Calculated properties

HSE06, corrected for spin-orbit coupling gives chalcopyrite CuGaTe2 in I-42d a computed band gap Eg of 1.09 eV. When CuGaTe2 (I-42d) is measured, the band gap is 1.24 eV (300 K, p-type).
B3LYP gives Tl3PS4 in Pnma, #62 (remark: it relaxed far from the starting structure) a computed band gap Eg of 3.65 eV. In experiments on it, the band gap is 2.2 eV (from P K emission and absorption edges, error 0.3 eV, X-ray emission and absorption).
PBE0 gives EuSe2 in I4/mcm a computed band gap Eg of 1.81 eV.
G0W0@r2SCAN, plus r2SCAN's shift by spin-orbit coupling predicts that YSAG (Y3Sc2Al3O12) (single point on the r2SCAN geometry) has a computed band gap Eg of 7.04 eV. In experiments on it, the band gap is 6.0 eV (garnet, 298 K).
optB86b-vdW predicts that chalcopyrite AgGaSe2 in I-42d, #122 has a computed band gap Eg of 0.18 eV. In experiments on it, the band gap is 1.83 eV.
B3LYP gives Fe2GeO4 in Fd-3m a computed band gap Eg of 2.45 eV. As measured, Fe2GeO4 (Fd-3m) has an optical gap of 2.3 eV (spinel, single crystal, approximate, optical absorption edge).
r2SCANh predicts that sphalerite ZnTe (geometry from r2SCAN plus rVV10 nonlocal correlation) has a computed band gap Eg of 2.43 eV. As measured, it has a band gap of 2.28 eV (zincblende, 300 K).
CAM-B3LYP predicts that KGaSnSe4 in I222, #23 (geometry from r2SCAN plus rVV10 nonlocal correlation) has a computed band gap Eg of 5.24 eV. As measured, KGaSnSe4 (γ, cubic, Pa-3) has a band gap of 2.1 eV.
an optimally tuned hybrid with spin-orbit coupling gives NaGe3P3 in Pmc2_1, #26 (single point on the r2SCAN geometry) a computed band gap Eg of 1.92 eV. In experiments on NaGe3P3 (Pmc21), the optical gap is 2.06 eV (at an unstated temperature, by diffuse reflectance).
HSEsol predicts that HgIn2S4 thiospinel has a computed band gap Eg of 1.51 eV. Experiment gives it a band gap of 2.0 eV (spinel).
r2SCAN+D3 predicts that green phase BaSm2CuO5 (remark: 4f levels left out) has a computed band gap Eg of 1.56 eV.
revPBE+D3 gives 2H-SnS2 a computed band gap Eg of 1.10 eV. Experimentally, SnS2 (P-3m1) has a band gap of 2.21 eV (single crystal, grown by chemical vapor transport).